Simulation summary

PET-OMat-S (machine-learned potential) run on H2CdO2, sheet, -2% biaxial strain in its plane (remark: without LO-TO splitting) finished: highest-frequency Γ mode without LO–TO splitting = 3798 cm⁻¹
PET-OMAD-S+D3(BJ) (machine-learned potential) run on KMgScN2 [P-4m2], uniaxial strain ∥ [001]: +2.4%, transverse dimensions constant (remark: without LO-TO splitting) finished: highest-frequency Γ mode without LO–TO splitting = 523 cm⁻¹
GGA-PBEsol run on wurtzite MgTe [P63mc] (remark: without LO-TO splitting) finished: highest-frequency Γ mode without LO–TO splitting = 262 cm⁻¹
optB88-vdW run on NbP [I41md], (001) in-plane biaxial strain of -3% (remark: without LO-TO splitting) finished: highest-frequency Γ mode without LO–TO splitting = 394 cm⁻¹ [experiment: unstrained NbP (I41md): highest zone-centre phonon = 391 cm⁻¹ (single crystal, Raman at room temperature)]
GGA-PBE run on rhombohedral Sb [R-3m], +3.6% biaxial strain in the (0001) plane, other dimensions held (remark: without LO-TO splitting) finished: highest-frequency Γ mode without LO–TO splitting = 135 cm⁻¹ [experiment: unstrained Sb (R-3m): highest zone-centre phonon = 150.8 cm⁻¹ (single crystal, 290 K, femtosecond pump-probe reflectivity)]
SevenNet-l3i5 (machine-learned potential) run on TaReB4 [P-6m2] (remark: without LO-TO splitting) finished: highest-frequency Γ mode without LO–TO splitting = 915 cm⁻¹
r²SCAN run on TiSiC2 [R3m] (remark: without LO-TO splitting) finished: highest-frequency Γ mode without LO–TO splitting = 769 cm⁻¹
GGA-PBE run on Sn2ZrHfO6 [P4/mmm] (remark: without LO-TO splitting) finished: highest-frequency Γ mode without LO–TO splitting = 738 cm⁻¹
GGA-PBE run on Li2NbAsO6 [R-3] (remark: without LO-TO splitting) finished: highest-frequency Γ mode without LO–TO splitting = 820 cm⁻¹
LDA run on ZrNiSn half-Heusler, (001) in-plane biaxial strain of +1% (remark: without LO-TO splitting) finished: highest-frequency Γ mode without LO–TO splitting = 227 cm⁻¹
GGA-PBE run on Al3PAsSb [P3m1], ε_[11-20] = +2%, uniaxial (remark: without LO-TO splitting) finished: highest-frequency Γ mode without LO–TO splitting = 414 cm⁻¹
GGA-PBEsol run on NaCl-type HfC, ε_[001] = +1.5%, uniaxial (remark: without LO-TO splitting) finished: highest-frequency Γ mode without LO–TO splitting = 464 cm⁻¹
MACE-MPA-0 (machine-learned potential) run on MnZnAl4Te8 [C2] (remark: without LO-TO splitting) finished: highest-frequency Γ mode without LO–TO splitting = 320 cm⁻¹
GGA-PBEsol run on Cd2Zn2S3Se [P3m1], (0001) in-plane biaxial strain of +3% (remark: without LO-TO splitting) finished: highest-frequency Γ mode without LO–TO splitting = 322 cm⁻¹
PBE+D3(BJ) run on CdI2-type PtSe2, ε_[1-100] = +1.2%, uniaxial (remark: without LO-TO splitting) finished: highest-frequency Γ mode without LO–TO splitting = 215 cm⁻¹
MACE-MPA-0 (machine-learned potential) run on Li2PbSb2O7 [I4/mmm] (remark: without LO-TO splitting) finished: highest-frequency Γ mode without LO–TO splitting = 704 cm⁻¹
PET-MAD-S 1.6 (machine-learned potential) run on CaZrSb2Si2 [Imm2] (remark: without LO-TO splitting) finished: highest-frequency Γ mode without LO–TO splitting = 314 cm⁻¹
GGA-PBE run on VNi2 [I4/mmm] (remark: without LO-TO splitting) finished: highest-frequency Γ mode without LO–TO splitting = 266 cm⁻¹
rigid-ion Morse (force field) run on Ca3Zr2O7 [I4/mmm] (remark: without LO-TO splitting) finished: highest-frequency Γ mode without LO–TO splitting = 948 cm⁻¹
PBE+D3(BJ) run on 1T-SnSe2 [P-3m1], +3% biaxial strain in the (0001) plane, other dimensions held (remark: without LO-TO splitting) finished: highest-frequency Γ mode without LO–TO splitting = 226 cm⁻¹
MACE-MPA-0 (machine-learned potential) run on TiSiO4 [Pmma] (remark: without LO-TO splitting) finished: highest-frequency Γ mode without LO–TO splitting = 1117 cm⁻¹
RPBE run on MgC2 [C2/c] (remark: without LO-TO splitting) finished: highest-frequency Γ mode without LO–TO splitting = 1872 cm⁻¹
EAM (force field) run on Au2Pb [Fd-3m], -2% biaxial strain in the (001) plane (remark: without LO-TO splitting) finished: highest-frequency Γ mode without LO–TO splitting = 133 cm⁻¹
SevenNet-l3i5 (machine-learned potential) run on CaRuO2Te [P4/mmm] (remark: without LO-TO splitting) finished: highest-frequency Γ mode without LO–TO splitting = 423 cm⁻¹
GGA-PBE run on galena (PbS) [Fm-3m], +1.5% biaxial strain in the (001) plane (remark: doubtful; without LO-TO splitting) finished: highest-frequency Γ mode without LO–TO splitting = 54 cm⁻¹ [experiment: unstrained PbS (Fm-3m): highest zone-centre phonon = 65 cm⁻¹ (at 300 K)]
SevenNet-0+D3(BJ) (machine-learned potential) run on InS [P63/mmc], in the InSe lattice (remark: without LO-TO splitting) finished: highest-frequency Γ mode without LO–TO splitting = 278 cm⁻¹ [experiment: unstrained InS (Pnnm): highest zone-centre phonon = 317.6 cm⁻¹ (single crystal, 300 K, Raman scattering)]
SevenNet-l3i5+D3(BJ) (machine-learned potential) run on MgZn5O6 [R3] (remark: without LO-TO splitting) finished: highest-frequency Γ mode without LO–TO splitting = 533 cm⁻¹
LDA run on SnSi5 [P3m1] (remark: without LO-TO splitting) finished: highest-frequency Γ mode without LO–TO splitting = 493 cm⁻¹
PET-OMat-S (machine-learned potential) run on In4Ga2P3As3 [Cm] (remark: without LO-TO splitting) finished: highest-frequency Γ mode without LO–TO splitting = 320 cm⁻¹
GGA-PBEsol run on rocksalt LiF (remark: without LO-TO splitting) finished: highest-frequency Γ mode without LO–TO splitting = 315 cm⁻¹ [experiment: highest zone-centre phonon = 305.2 cm⁻¹]
r²SCAN run on ScAlN2 [P4/mmm], +1.6% biaxial strain in the (110) plane (remark: without LO-TO splitting) finished: highest-frequency Γ mode without LO–TO splitting = 622 cm⁻¹
GGA-PBE run on ZrS2, isolated sheet, +1.5% uniaxial strain along the shortest lattice vector, other dimensions fixed (remark: without LO-TO splitting) finished: highest-frequency Γ mode without LO–TO splitting = 328 cm⁻¹